DFT results

La<sub>2</sub>YAlO<sub>6</sub> (C2/m, No. 12) / r²SCAN+rVV10 / CBM effective mass 1.15 mₑ
α-lead difluoride / HSE06@PBE / theoretical minimum direct band gap 5.782 eV; vs experiment: PbF2 (CaF2 type, Fm-3m): band gap 5.0 eV (approximate)
MgCd<sub>2</sub>SeTe<sub>2</sub> (P3m1, No. 156) / DFT (PBE) / m<sub>h</sub>* (harmonic average over directions) 0.212 mₑ / Hill shear modulus 13.52 GPa / polycrystalline Young's modulus (Hill) 36.23 GPa / elastic constant C<sub>11</sub> 58.89 GPa / elastic constant C<sub>12</sub> 28.27 GPa
Y<sub>2</sub>TlP<sub>3</sub> (P-6m2, No. 187) / PET-OMAD-S (machine-learned potential) / lowest optical phonon frequency at Γ (imaginary shown as negative) 55.48 cm^-1
Be<sub>12</sub>Ti (I4/mmm, No. 139) / DFT (PBEsol) / D(E) averaged from about 0.4 eV below to about 0.4 eV above E<sub>F</sub> 0.212 states/eV per atom
caesium peroxide (Immm, No. 71) / DFT-LDA / atomic volume 24.1 Å³/atom; vs experiment: volume 26.11 Å³/atom (diffraction)
Co<sub>3</sub>Cu<sub>4</sub> (R-3m, No. 166), biaxially strained by +3% in the (0001) plane / DFT-LDA / D(E) averaged from about 0.2 eV below to about 0.2 eV above E<sub>F</sub> 1.050 states/eV per atom / spin polarization ratio near the Fermi energy -64.30 % / maximum local spin moment 1.455 μ_B
PdAu<sub>2</sub>In<sub>3</sub> (Cmmm, No. 65) / r2SCAN meta-GGA / ΔE<sub>f</sub> -0.27 eV/atom
Sn2Ga2S5 (P-3m1) / DFT-LDA / lowest optical phonon frequency at Γ (imaginary shown as negative) -30.68 cm^-1
Na<sub>6</sub>CSe (Pmmm, No. 47) / DFT (PBEsol) / mass per unit volume 1.696 g cm⁻³ / ⟨d<sub>NN</sub>⟩ 2.602 Å / a 4.907 Å / unit-cell parameter b 5.335 Å / lattice parameter c 8.563 Å / mean bond length between the Se site and its 8 nearest neighbours 2.912 Å
K2Co2Si2O7 (P-31m) / PBE+U / maximum local spin moment 2.740 μ_B
SiGe2C (R3m) / DFT (PBEsol) / D(E) averaged from about 0.2 eV below to about 0.2 eV above E<sub>F</sub> 0.273 states/eV per atom / mean Fermi speed 8.707 10⁵ m/s
BiSbS<sub>2</sub> (P3m1, No. 156) / PBE+D3(BJ) / atomic volume 25.6 Å³/atom
Si<sub>7</sub>C (P-43m, No. 215) / DFT-LDA / D(E) averaged from about 0.2 eV below to about 0.2 eV above E<sub>F</sub> 0.063 states/eV per atom
ordered Mg<sub>0.5</sub>Hg<sub>0.5</sub>Te (P3m1, No. 156) / MACE-MPA-0 (machine-learned potential) / Hill shear modulus 13.20 GPa / polycrystalline Young's modulus (Hill) 35.06 GPa / elastic constant C<sub>11</sub> 55.29 GPa / elastic constant C<sub>12</sub> 29.52 GPa / elastic constant C<sub>13</sub> 20.15 GPa / elastic constant C<sub>33</sub> 56.74 GPa
NiAl<sub>6</sub> (R-3m, No. 166), biaxially strained by -2.4% in the (0001) plane / DFT (PBEsol) / D(E) averaged from about 0.2 eV below to about 0.2 eV above E<sub>F</sub> 0.382 states/eV per atom / E(ε) − E(0) 11.04 meV per atom / direction-averaged in-plane stress σ<sub>ip</sub> (positive for tension) -5.109 GPa